skutterudite GdRu₄P₁₂ was studied in PBE+U, where its lattice constant a equals 8.081 Å. As measured, it has a = 8.037 Å (skutterudite). Within GGA-PBE, SnSiO4 in F-43m is found to have a mean electron mass of 0.48 m_e. β′-AgZn in Pm-3m (+2% uniaxial strain along [111]) was studied in DFT-LDA, where its volume equals 14.8 Å³/atom. Measurements on unstrained AgZn (Pm-3m) find a volume of 15.72 Å³/atom (diffraction). Within GGA-PBE, cubic Ta₄N in Pm3̄m, #221 is found to have a computed band gap of 0.00 eV.